DFT results

With DFT-HSE06, we obtain for Ni1 Pt2 Ti3 in P2$_{1}$/m, monoclinic a calculated band gap E$_{g}$ of 0.00 eV. Calculations on Cd1 S4 Zn3 in R3m, rhombohedral with HISS yield a calculated band gap E$_{g}$ of 3.19 eV. Experimentally, Cd0.25Zn0.75S (alloy, P63mc) has a band gap of 3.2 eV (film, optical absorption). With MS0, we obtain for the (100) surface of CsAlTe2 in C2/c (11.1 Å film) a calculated band gap E$_{g}$ of 2.21 eV. Calculations on Al1 Ge1 Te3 in Cmc2$_{1}$, orthorhombic with vdW-DF2 yield a calculated band gap E$_{g}$ of 0.00 eV.